Calculated properties

## Cd3ZnO4 in Pmn21
DD-RSH-CAM with spin-orbit coupling results
calculated VBM–CBM gap: 1.90 eV
observed: Cd3ZnO4 (alloy, Fm-3m): optical gap 2.8 eV

## MoMn2P12 in C2/c
DD-r²SCANH with spin-orbit coupling results
calculated VBM–CBM gap: 0.50 eV

## monoclinic Bi$_{7}$Si$_{8}$BO$_{28}$ in C2
r²SCANh results
calculated VBM–CBM gap: 3.63 eV

## CaIn2O4 in Fd-3m
HSE06 results
calculated VBM–CBM gap: 3.57 eV
observed: CaIn2O4 (orthorhombic, Pnma): band gap 3.88 eV (powder, diffuse reflectance)

## RbSrCl3 in R-3
HSE06 results
calculated VBM–CBM gap: 6.57 eV

## monoclinic K$_{2}$Hg$_{2}$NiBr$_{8}$ in C2/m
HSE06 results
calculated VBM–CBM gap: 2.74 eV

## LaMgO6RuSr in P21
HSE06 results
calculated VBM–CBM gap: 2.50 eV

## rhombohedral MgTiN$_{2}$ in R$\bar{3}$m, start: r²SCAN
GW (G0W0@r²SCAN) results
calculated VBM–CBM gap: 1.33 eV